First-principles data

Crystal; Symmetry; Case; Theory; Remark; Result; lab value
B2 CoFe; Pm-3m; +0.8% uniaxial strain along [001]; r²SCAN; -; mean atomic volume 11 Å3/atom; unstrained CoFe (Pm-3m): volume 11.66 Å³/atom (diffraction)
Pt6In8Si; R-3; -; r²SCAN+rVV10; -; density of electronic states g(E) within roughly 0.4 eV on either side of the Fermi level 0.229 states/eV per atom; -
La2HfN2S2; I4/mmm; -; GGA-PBEsol; -; "a 4.211 Å; c 14.48 Å; crystal density 7.094 g/cm³; ⟨dNN⟩ 2.415 Å"; -
V2CrMn3; R-3m; -; RPA@r²SCAN; doubtful: it includes the strain energy of another functional's geometry; E_form 0.0 eV per atom; -
C10H24As2O4; C2/m; -; HSE06+D3(BJ); doubtful; electron effective mass 1.51 m₀; -
Hg5S3Se2; Cm; +1.6% uniaxial strain along [010]; PET-OMAD-S (machine-learned potential); -; mean atomic volume 27 Å3/atom; -
Ca4GeTe2S3; C2; uniaxially strained by -1.6% along [100]; GGA-PBEsol; -; mean atomic volume 25 Å3/atom; -
AgTaO3; C2/m; -; PBE0; -; "strong optical absorption onset E_onset at 10 μm⁻¹ 5.272 eV; optical reflectance for 589 nm light 12.52 %; 589 nm refractive index 2.095; imaginary refractive index (589 nm) 0.000; 193 nm refractive index 2.493; imaginary refractive index (193 nm) 0.698"; -
LaYO2Te; I4mm; under biaxial strain of -2.4% in the (001) plane; r²SCANh; -; calculated minimum direct energy gap 3.157 eV; -
AuAlTi2O6; P4/mmm; -; GGA-PBEsol; doubtful: the average over energy may be far from the value at the Fermi level itself, and can even change the other way; density of electronic states g(E) within roughly 0.2 eV on either side of the Fermi level 0.227 states/eV per atom; -
BaAgCuBi2; P4/nmm; -; AM05; -; density of electronic states g(E) within roughly 0.2 eV on either side of the Fermi level 0.378 states/eV per atom; -
MgMnCu2N; P4/mmm; -; vdW-DF-cx; -; total magnetic moment per atom 0.0 Bohr magnetons per atom; -
LiMgPdPb; F-43m; -; GGA-PBEsol; -; bulk modulus K 69 GPa; -
SnTaSTe3; P3m1; -; r²SCAN+D3(BJ); -; E_form -0.3 eV per atom; -
Ca2AlCrF10; P-1; pressurized to 6 GPa; HSE; -; mean atomic volume 12 Å3/atom; -
BaSb; Fm-3m; -; HSE; doubtful: it includes the strain energy of another functional's geometry; total-energy difference E − E_P-62m 426.5 meV per atom; -
V7Ag; I4/mmm; -; HSE; doubtful: the average over energy may be far from the value at the Fermi level itself, and can even change the other way; density of electronic states g(E) within roughly 0.2 eV on either side of the Fermi level 0.705 states/eV per atom; -
NpCl3; P6_3/m; under uniaxial strain of +1.5% in the [0001] direction, other dimensions fixed; GGA-PBEsol; -; "maximum spin magnetic moment on a single atom 3.935 μB; E(ε) − E(0) 0.893 meV per atom; stress along the uniaxial loading direction (positive for tension) 1.011 GPa"; -
ScCsSe2O8; P-3m1; -; HSE; -; mean atomic volume 19 Å3/atom; -
Ca4RuO6; R-3c; uniaxially strained by -1.6% along [0001]; r²SCAN; -; "maximum spin magnetic moment on a single atom 1.488 μB; E(ε) − E(0) 2.510 meV per atom; stress along the uniaxial loading direction (positive for tension) -3.960 GPa"; -
Al4InGaN2; P-6m2; -; GGA-PBEsol; -; E_form -0.4 eV per atom; -
Nb2MoO8; C2/m; -; HSE; -; calculated minimum direct energy gap 1.628 eV; -
Ru2Co4Ag; R3m; -; r²SCAN; -; "density of electronic states g(E) within roughly 0.2 eV on either side of the Fermi level 0.866 states/eV per atom; spin polarization P close to the Fermi level -28.14 %; maximum spin magnetic moment on a single atom 1.975 μB"; -
Ga5Al3Bi8; R3m; lattice parameters set to Ga5Al3Sb8 values; r²SCAN; -; "⟨dNN⟩ 2.664 Å; average Bi-site bond length (4 nearest neighbors) 2.665 Å"; -
Li5PO; P4/mmm; -; GGA-PBEsol; -; mh* (harmonic average over directions) 0.376 m₀; -
TiMnAu6; P4/mmm; -; r²SCAN; -; "density of electronic states g(E) within roughly 0.2 eV on either side of the Fermi level 0.608 states/eV per atom; spin polarization P close to the Fermi level 11.99 %; maximum spin magnetic moment on a single atom 4.360 μB"; -
Rh2Ir3Pt3; C222; -; HSE; doubtful: it includes the strain energy of another functional's geometry; E_form 0.0 eV per atom; -
MgBeZn4S6; Cm; -; PET-MAD-S 1.6 (machine-learned potential); -; minimum optical phonon frequency ω_min at the Γ point (imaginary modes negative) 78.42 1/cm; -
Ti2W5; C2/m; +1.6% uniaxial strain along [010], other dimensions held; r²SCAN; -; "⟨dNN⟩ 2.725 Å; minimum first-shell distance around Ti 2.759 Å; maximum first-shell bond length around titanium 3.224 Å"; -
FeGa2Al6; P-62m; -; r²SCAN; -; total magnetic moment per atom 0.1 Bohr magnetons per atom; -
K4Na2PBi; P-6m2; -; PET-MAD-S 1.6 (machine-learned potential); -; mean atomic volume 35 Å3/atom; -
LaCuCoP2; I-4m2; -; r²SCAN; doubtful: it relaxed to a cell whose proportions differ from the given one's by over 8%; E_form -0.9 eV per atom; -